Q: What does r2SCAN+rVV10 give for orthorhombic RuSi₂ (No. 64)?
A: The calculated band gap E_g is 0.79 eV.

Task: estimate the HSE06+D3 result for Cd3BeS4 (I-42m).
Answer: net magnetization 0.00 μB/atom

Q: What does the study of adsorption in HSE06 (starting from r2SCAN's structures) give for a (100) slab of tetragonal AsBiCuSb (No. 123)?
A: The adsorption energy E_ads of H at the HSE06 level is -0.03 eV.

Task: estimate the GGA-PBEsol result for tetragonal La₃N₃Ni₂Si₂ (No. 139).
Answer: volume 15.6 A^3/atom

Task: estimate the r²SCAN result for the (101) surface of TaW7 (P4/mmm).
Answer: surface energy per unit area 3.86 J/m2

Q: What does HSE give for orthorhombic Mg₂O₃Zn (No. 63)?
A: The calculated minimum direct band gap is 4.48 eV, the ρ_calc is 4.03 g/cm³ and the formation energy ΔE_cp relative to the most competing phases is 55 meV per atom.

Q: What does r²SCAN give for a (100) slab of tetragonal Ge₃Mo₄V (No. 140) (remark: on (100), next to Mo)?
A: The dissociation barrier of adsorbed NH₃ (r2SCAN) is 0.55 eV, the DFT-r2SCAN transition-state energy for bond cleavage in NH₃ is -0.476 eV and the r2SCAN energy of NH₃ fragments coadsorbed on neighboring sites is -2.10 eV.

Task: estimate the r2SCAN+U result for tetragonal CoLa₂O₄ (No. 138).
Answer: shear modulus G 40 GPa and E-modulus 109 GPa

Q: What does r²SCAN give for a neutral V_N center in trigonal NZr₂ (No. 164)?
A: The vacancy-induced change in total magnetic moment is -5.15 μB.

Task: estimate the HSEsol result for triclinic O₄₈Sc₇TaW₁₂ (No. 1) (remark: the magnetic order is undecided).
Answer: net magnetization 0.03 μB/atom

Task: estimate the r²SCAN result for cubic Ga₄Mn (No. 229) (remark: with most of the surface rearranged).
Answer: elongation of the Wulff shape 1, Wulff shape flatness 1, average surface energy of the equilibrium crystal shape 1.157 J/m2 and 5 nm particle formation energy 0.017 eV/atom

Q: What does HSE give for triclinic CuI₃ (No. 2)?
A: The calculated minimum direct band gap is 0.81 eV.

Task: estimate the r²SCAN result for the (001) surface of Ta2NbRu3 (Pmma).
Answer: surface energy per unit area 2.30 J/m2

Experimentally, BaS3 (P-421m) has an optical gap of 2.6 eV (give or take 0.1, at room temperature, from a Tauc plot of transmittance, on a polycrystalline film).
Q: What does evGW0 from r2SCAN give for tetragonal BaS₃ (No. 113)?
A: The smallest direct gap from eigenvalue self-consistent GW0 is 3.22 eV.

Task: estimate the r2SCAN+rVV10 result for tetragonal Bi₄NiTb₂ (No. 115).
Answer: bulk elastic modulus 70 GPa

In experiments on Li2S4SnZn (phase not stated), the density is 3.173 g/cm³ (calculated from X-ray cell).
Task: estimate the r²SCAN result for wurtz-kesterite Li₂S₄SnZn.
Answer: ρ_calc 3.16 g/cm³, formation energy ΔE_cp relative to the most competing phases -23 meV per atom and cohesive energy (E_coh) 3.50 eV/atom